{"compound": "cubic VC", "measured": "volume = 9.14 Å³/atom (diffraction)", "method": "HSE06", "atomic volume [A^3/atom]": 9}
{"compound": "cubic RhCu7", "space_group": "Fm-3m", "method": "r²SCAN+rVV10", "atomic volume [A^3/atom]": 12}